DFT results

- Na$_{2}$SrSe$_{2}$ [#164]: HSE06 unit-cell parameter a 4.616 Å, lattice parameter c 7.528 Å, density 3.486 g cm⁻³, mean distance to the closest neighbouring atom 2.929 Å, average distance between Se and its 7 nearest neighbours 3.020 Å
- Zr$_{6}$GeBi$_{2}$ [#174]: r2SCAN unit-cell parameter a 7.712 Å, lattice parameter c 3.994 Å, density 8.377 g cm⁻³, mean distance to the closest neighbouring atom 2.864 Å, average distance between Zr and its 8 nearest neighbours 3.090 Å
- Y$_{3}$PTe$_{2}$ [#164]: r2SCAN unit-cell parameter a 4.188 Å, lattice parameter c 10.70 Å, density 5.650 g cm⁻³, mean distance to the closest neighbouring atom 2.936 Å, average distance between P and its 6 nearest neighbours 2.809 Å
- 1T-zirconium ditelluride [#164]: r²SCAN+D3(BJ) unit-cell parameter a 3.985 Å, lattice parameter c 6.706 Å, density 6.239 g cm⁻³, mean distance to the closest neighbouring atom 2.902 Å, average distance between Zr and its 6 nearest neighbours 2.902 Å [expt.: a = 3.95, c = 6.63 Å (octahedral, metal-rich sample), density 6.38 g/cm³]
- LaZr$_{2}$Si [#63]: r2SCAN unit-cell parameter a 4.306 Å, b lattice parameter 21.42 Å, lattice parameter c 4.312 Å, density 5.837 g cm⁻³, mean distance to the closest neighbouring atom 3.002 Å, average distance between Zr and its 10 nearest neighbours 3.090 Å
- tetragonal chromium monoboride: PBEsol unit-cell parameter a 2.893 Å, lattice parameter c 15.54 Å, density 6.416 g cm⁻³, mean distance to the closest neighbouring atom 1.953 Å, average distance between Cr and its 7 nearest neighbours 2.166 Å [expt.: a = 2.94, c = 15.72 Å (MoB type (low-temperature modification)), density 6.14 g/cm³ (tetragonal, theoretical density)]
- WCr$_{2}$ [#227]: r2SCAN unit-cell parameter a 6.754 Å, density 12.41 g cm⁻³, mean distance to the closest neighbouring atom 2.525 Å, average distance between W and its 16 nearest neighbours 2.831 Å
- trititanium aluminide [#59]: r2SCAN unit-cell parameter a 4.649 Å, b lattice parameter 5.586 Å, lattice parameter c 5.125 Å, density 4.257 g cm⁻³, mean distance to the closest neighbouring atom 2.782 Å, average distance between Ti and its 12 nearest neighbours 2.872 Å [expt.: Ti3Al (P63/mmc): density 4.2 g/cm³]
- CaSn$_{2}$Se$_{3}$ [#164]: HSE06 unit-cell parameter a 4.251 Å, lattice parameter c 10.47 Å, density 5.211 g cm⁻³, mean distance to the closest neighbouring atom 2.999 Å, average distance between Se and its 6 nearest neighbours 3.012 Å
- tin ditelluride [#186]: PBEsol unit-cell parameter a 4.181 Å, lattice parameter c 11.91 Å, density 6.884 g cm⁻³, mean distance to the closest neighbouring atom 2.990 Å, average distance between Sn and its 6 nearest neighbours 2.997 Å
- nickel(II) telluride, two-dimensional (2D) nanosheet, two layers, turned 180°, Te over a deeper Te: r²SCAN+D3(BJ) unit-cell parameter a 3.791 Å, mean distance to the closest neighbouring atom 2.467 Å, thickness excluding van der Waals radii 10.03 Å, distance between the centres of the two layers 6.487 Å
- GdRh3C [Pm-3m]: PBEsol unit-cell parameter a 4.135 Å, density 11.23 g cm⁻³, mean distance to the closest neighbouring atom 2.239 Å, average distance between Rh and its 2 nearest neighbours 2.067 Å [expt.: a = 4.148 Å (cubic perovskite, powder XRD)]
- Ce2O3 [P-3m1]: PBEsol unit-cell parameter a 3.789 Å, lattice parameter c 5.933 Å, density 7.389 g cm⁻³, mean distance to the closest neighbouring atom 2.357 Å, average distance between Ce and its 7 nearest neighbours 2.443 Å [expt.: a = 3.89, c = 6.059 Å (hexagonal A-type), density 6.86 g/cm³ (293 K)]
- PbZnSbF [P4/nmm]: r2SCAN unit-cell parameter a 4.235 Å, lattice parameter c 9.718 Å, density 7.876 g cm⁻³, mean distance to the closest neighbouring atom 2.650 Å, average distance between Pb and its 4 nearest neighbours 2.562 Å
- Ba2MgZnN [P4/mmm]: r2SCAN unit-cell parameter a 5.787 Å, lattice parameter c 4.118 Å, density 4.556 g cm⁻³, mean distance to the closest neighbouring atom 2.691 Å, average distance between Ba and its 2 nearest neighbours 2.894 Å
- Sn$_{3}$Se [#25]: PBEsol unit-cell parameter a 4.205 Å, b lattice parameter 6.010 Å, lattice parameter c 4.262 Å, density 6.708 g cm⁻³, mean distance to the closest neighbouring atom 2.903 Å, average distance between Se and its 6 nearest neighbours 3.000 Å